CuC3N4H5S (P21/c): calculated and measured properties

Volume
- calculated, r²SCAN+rVV10: 10.1 Å³/atom
- measured: 10.54 Å³/atom (296 K, diffraction)
- measured: 10.75 Å³/atom (293 K, diffraction)